[LAK] cubic InLu3C [Pm-3m, #221]: density of states within about 0.2 eV of the Fermi level = 0.095 states/eV per atom
[HSE06] orthorhombic uranium digermanide (UGe2) [Cmmm, #65], (100) biaxial strain, ε = +1.5%: density of states within about 0.2 eV of the Fermi level = 0.423 states/eV per atom, spin polarisation near the Fermi level = 1.10 %, largest spin moment on one atom = 1.786 μB [experiment: unstrained UGe2 (orthorhombic, Cmmm): ordered moment = 1.4 μB (for U, quoted from earlier experiment)]
[rev-vdW-DF2] PbWS2Se2 [P-3m1], on the lattice of SnWS2Se2: density of states within about 0.2 eV of the Fermi level = 0.393 states/eV per atom
[r2SCAN-L] TiAu2Zn [P4/mmm]: density of states within about 0.2 eV of the Fermi level = 0.543 states/eV per atom, mean Fermi velocity = 5.595 10⁵ m/s, spin polarisation near the Fermi level = 32.80 %, largest spin moment on one atom = 0.795 μB
[HSEsol] SrLaPt2P2 [P-3m1], -2% biaxial strain in the (0001) plane: density of states within about 0.2 eV of the Fermi level = 0.186 states/eV per atom
[r2SCAN+D4] tetragonal AlCuOTe [P4/nmm, #129]: density of states within about 0.2 eV of the Fermi level = 0.400 states/eV per atom
[HSE06] tetragonal Ag2Rh4Sc2B [I4/mmm, #139]: density of states within about 0.2 eV of the Fermi level = 0.192 states/eV per atom
[LDA (VWN)] cubic AgIr7 [Fm-3m, #225]: density of states within about 0.2 eV of the Fermi level = 1.360 states/eV per atom
[EV93] orthorhombic Bi2GaBa2 [Cmc21, #36]: density of states within about 0.2 eV of the Fermi level = 0.347 states/eV per atom
[LDA] hexagonal close-packed niobium: density of states within about 0.2 eV of the Fermi level = 1.305 states/eV per atom, mean Fermi velocity = 5.218 10⁵ m/s
[WC] BaRhO3 [P63/mmc]: density of states within about 0.2 eV of the Fermi level = 0.560 states/eV per atom
[PBEsol] MnNi5Cu2 [I4/mmm], at 8 GPa: density of states within about 0.2 eV of the Fermi level = 1.152 states/eV per atom, spin polarisation near the Fermi level = -0.53 %, largest spin moment on one atom = 2.771 μB
[BEEF-vdW] hexagonal GaZr4SiC2 [P-6m2, #187]: density of states within about 0.2 eV of the Fermi level = 0.362 states/eV per atom
[PBEsol] rhombohedral Co2Rh2Ru3 [R-3m, #166]: density of states within about 0.2 eV of the Fermi level = 1.320 states/eV per atom, spin polarisation near the Fermi level = -7.99 %, largest spin moment on one atom = 1.522 μB
[r2SCAN+SOC] orthorhombic AlPd5 [Cmmm, #65] (remark: doubtful: the average over energy may be far from the value at the Fermi level itself, and can even change the other way): density of states within about 0.2 eV of the Fermi level = 0.809 states/eV per atom
[MS-B86bl] orthorhombic LaCa3Se4 [Cmmm, #65], keeping the Sr3LaSe4 lattice: density of states within about 0.2 eV of the Fermi level = 0.337 states/eV per atom
[PBEsol] orthorhombic PdNiRh4Mn2 [Cmmm, #65], keeping the Ti2Rh4NiPd lattice: density of states within about 0.2 eV of the Fermi level = 1.247 states/eV per atom, spin polarisation near the Fermi level = 32.01 %, largest spin moment on one atom = 3.127 μB
[r2SCAN] rhombohedral RuKO3 [R-3, #148], (0001) biaxial strain, ε = +1.5% (remark: doubtful: the average over energy may be far from the value at the Fermi level itself, and can even change the other way): density of states within about 0.2 eV of the Fermi level = 0.473 states/eV per atom
[PBEsol] monoclinic IrCoGe2 [P21, #4], under uniaxial strain of +1.6% in the [001] direction: density of states within about 0.2 eV of the Fermi level = 0.368 states/eV per atom
[PBEsol] cubic RuCoAs [F-43m, #216]: density of states within about 0.2 eV of the Fermi level = 1.342 states/eV per atom, mean Fermi velocity = 3.416 10⁵ m/s, spin polarisation near the Fermi level = -27.03 %, shear modulus (Hill average) = 50.24 GPa, Young's modulus (Hill average) = 139.8 GPa, elastic constant C11 = 319.8 GPa
[PBEsol] cubic ReGe [P213, #198], keeping the MnGe lattice: density of states within about 0.2 eV of the Fermi level = 0.602 states/eV per atom
[r2SCAN+D3(BJ)] 2H-tantalum disulfide: density of states within about 0.2 eV of the Fermi level = 0.758 states/eV per atom, energy relative to the P42/mnm structure = -147.2 meV/atom
[PBEsol] tetragonal Ir6CrTa [P4/mmm, #123]: density of states within about 0.2 eV of the Fermi level = 0.652 states/eV per atom, spin polarisation near the Fermi level = 39.73 %, largest spin moment on one atom = 1.589 μB, magnetocrystalline anisotropy (positive for an easy axis) = -0.290 meV/atom, magnetocrystalline anisotropy per volume (positive for an easy axis) = -3.296 MJ/m³, orbital moment of the most magnetic element = 0.023 μB
[HSE12] cubic AgNi7 [Fm-3m, #225] (remark: doubtful: the run may have ended in a false, metastable or unconverged electronic or spin state): density of states within about 0.2 eV of the Fermi level = 0.281 states/eV per atom, spin polarisation near the Fermi level = -17.17 %, largest spin moment on one atom = 1.085 μB